Computed values

## HfZrPdS6 (P1), +2% biaxial strain in the (010) plane, other dimensions held
rev-vdW-DF2 results
directionally averaged hole effective mass (harmonic mean): 0.651 mₑ
E_strained − E_unstrained: 9.079 meV/atom
direction-averaged in-plane stress σip (positive for tension): 3.592 GPa

## LaCuSe3 (R-3c)
DFT (PBEsol) results
DOS near EF (about ±0.4 eV): 0.395 states/eV per atom

## Ba2Ag4Sn3Pb (P-4m2)
HSE06 hybrid DFT results
remark: doubtful: it includes the strain energy of another functional's geometry
formation energy: -0.39 eV/atom

## Mn2C (Pnnm), +1.6% [010] uniaxial strain
MS-PBEl results
remark: doubtful
E_strained − E_unstrained: 1.486 meV/atom
uniaxial stress (tension positive): 3.585 GPa

## Mn3Fe7Pt2Pd2 (P4mm)
GAM results
remark: not the ground state
calculated band gap: 0.00 eV

## HfPt2Se4Te2 (Cm), +2% biaxial strain in the (001) plane, other dimensions held
r²SCAN+D3(BJ) results
E_strained − E_unstrained: 8.521 meV/atom
direction-averaged in-plane stress σip (positive for tension): 2.772 GPa

## Ta2SnS4Te2 (P3m1)
DFT-LDA results
DOS near EF (about ±0.2 eV): 0.675 states/eV per atom

## Ba2P2O7 (C2/m)
HSE06 hybrid DFT results
average volume per atom: 16.7 Å^3/atom
measured: Ba2P2O7 (Pnma): volume 16.36 Å³/atom (296 K, diffraction)